Simulation summary

r²SCAN run on Ti2NiRu in P4/mmm, No. 123 finished: net spin moment = 0.00 μ_B/atom
r²SCAN+rVV10 run on K3Pu2ZrTe6 in C2/m finished: net spin moment = 0.00 μ_B/atom
r²SCAN+U run on K2Mn2O3 in P21/c, No. 14 finished: net spin moment = 0.00 μ_B/atom
r²SCAN run on MnIr4Al5 in P4/mmm finished: net spin moment = 0.00 μ_B/atom
r²SCAN run on CoIrPt14 in Amm2, No. 38 finished: net spin moment = 0.43 μ_B/atom
r²SCAN+U run on CoCr2GeO6 in R3, No. 146 finished: net spin moment = 0.30 μ_B/atom
r²SCAN run on Fe5Ni6Zn in Immm, No. 71 finished: net spin moment = 1.53 μ_B/atom
r²SCAN run on Ni3Pt in Pmm2, No. 25 finished: net spin moment = 0.68 μ_B/atom [expt.: Ni0.75Pt0.25 (alloy): saturation moment per atom = 0.44 μB]
r²SCAN run on AgHg(CO3)2 in C2/c, No. 15 finished: net spin moment = 0.00 μ_B/atom
r²SCAN+U run on LiMn3(HPO4)2(PO4) in C2/c, No. 15 finished: net spin moment = 0.00 μ_B/atom
r²SCAN+U run on Ni2ScSbO6 in R3, No. 146 finished: net spin moment = 0.00 μ_B/atom
r²SCAN run on antipovite (Cu5O2(PO4)2) finished: net spin moment = 0.00 μ_B/atom
r²SCAN+U run on YFeO4 in I41/amd finished: net spin moment = 0.50 μ_B/atom
r²SCAN run on EuH2P2O7 in C2/c, No. 15 finished: net spin moment = 0.58 μ_B/atom
r²SCAN+U run on NaCrU2O8 in Cmmm, No. 65 finished: net spin moment = 0.25 μ_B/atom
r²SCAN run on Sc8Fe2Ag in Imm2, No. 44 finished: net spin moment = 0.00 μ_B/atom
r²SCAN+U run on NiIrAsO6 in P-31c, No. 163 finished: net spin moment = 0.00 μ_B/atom
r²SCAN+U+rVV10 run on Cs2PbCrCl6 in I4/m, No. 87 finished: net spin moment = 0.00 μ_B/atom
r²SCAN+U+rVV10 run on Rb2MoBrCl6 in P1 finished: net spin moment = 0.10 μ_B/atom
r²SCAN run on Sc3Zr2 in C2/m finished: net spin moment = 0.27 μ_B/atom
r²SCAN+U run on A-site-ordered perovskite BiCu3Cr4O12 finished: net spin moment = 0.00 μ_B/atom [expt.: BiCu3Cr4O12 (A-site ordered quadruple perovskite, low-temperature charge-disproportionated phase, C2/m): saturation moment per atom = 0.2825 μB (powder, magnetization measurement)]
r²SCAN run on VFe5Pt6 in Cmmm finished: net spin moment = 1.30 μ_B/atom
r²SCAN run on CaCl3F12 in R3c, No. 161 finished: net spin moment = 0.06 μ_B/atom
r²SCAN+U run on CsLuNiO3 in Cmcm, No. 63 finished: net spin moment = 0.00 μ_B/atom